Computed values

[optB86b-vdW] ordered WS1.5Te0.5 [Cm, no. 8], freestanding sheet, 2 monolayers: theoretical band-gap energy = 0.60 eV
[MS-B86bl] ordered Hf0.5Ti1.5Ga [Pmc2_1, no. 26]: theoretical band-gap energy = 0.00 eV
[revTPSS] Si (elemental silicon) [P2_1/m, no. 11]: theoretical band-gap energy = 0.22 eV; vs observed: Si (crystalline, Fd-3m): band gap = 1.1 eV
[HSE12s] intermetallic RhPt [I4_1/amd, no. 141]: theoretical band-gap energy = 0.00 eV
[r²SCAN] YNiAl4Ge2 [R-3m]: theoretical band-gap energy = 0.00 eV
[HSE06] intermetallic Ag5Al, slab model of the (10-10) surface, ~9 Å thick ({11-20} of the parent hexagonal lattice), outermost Ag replaced by Li: theoretical band-gap energy = 0.00 eV
[BLYP] Al2O3 (aluminum(III) oxide) [P2_1/c, no. 14]: theoretical band-gap energy = 4.71 eV; vs observed: Al2O3 (α, R-3c): band gap = 8.8 eV (300 K)
[r²SCAN] intermetallic LuZn2 [Imma, no. 74]: theoretical band-gap energy = 0.00 eV
[r²SCAN] sodium silver zirconium selenide (NaAg3ZrSe4) [P-43m, no. 215]: theoretical band-gap energy = 1.58 eV
[HSE06] BiInO3 [Pnma], (001) surface, 8.4 Å film: theoretical band-gap energy = 3.54 eV
[optPBE-vdW] radium chromium sulfide (RaCrS2) [P4/nmm, no. 129], (001) slab, 9.1-Å-thick slab: theoretical band-gap energy = 0.00 eV
[PBE0] Hg2SrZnO4 [P2/m]: theoretical band-gap energy = 3.66 eV
[HSE06] thallium nickel gallium fluoride (TlNiGaF6) [P312, no. 149], (11-20) slab, 7.8-Å-thick slab: theoretical band-gap energy = 5.37 eV
[vdW-DF-cx] SrLaIr2Ga2 [P-3m1]: theoretical band-gap energy = 0.00 eV
[HSE06] Ti4CN3 [P2/c, no. 13], (010) slab, 12.0-Å-thick slab: theoretical band-gap energy = 0.00 eV
[PBEsol] intermetallic VIrCuGa, slab model of the (110) surface, about 10 Å thick, with silver in place of the outermost copper: theoretical band-gap energy = 0.00 eV
[GW (G0W0 from PBE)] SbSeCl [P3m1, no. 156]: theoretical band-gap energy = 1.50 eV
[HSE12s] NbMoWPt2Si6 [Cm, no. 8]: theoretical band-gap energy = 0.00 eV
[HSE06] intermetallic BaAgHgGa3 [P6_3/mmc, no. 194]: theoretical band-gap energy = 0.00 eV
[HSE06] ordered Mg0.25Zn0.75Te [P3m1, no. 156], (11-20) slab, 4.3-Å-thick slab: theoretical band-gap energy = 3.60 eV; vs observed: bulk Mg0.25Zn0.75Te (alloy, F-43m): band gap = 2.4 eV (UV-vis-NIR transmittance)
[HSE06] niobium palladium silicide (NbPdSi) [P-62m, no. 189]: theoretical band-gap energy = 0.00 eV
[PBEsol] scandium zirconium germanide (ScZrGe) [P4/nmm, no. 129], (001) slab, 7.5-Å-thick slab: theoretical band-gap energy = 0.00 eV
[HSE06+D3(BJ)] ScCl (scandium(I) chloride) [R-3m, no. 166], freestanding sheet, 2 monolayers: theoretical band-gap energy = 0.00 eV
[r²SCAN] intermetallic Hf4InSn [P4/mcc, no. 124], (101) slab, 8.6-Å-thick slab: theoretical band-gap energy = 0.00 eV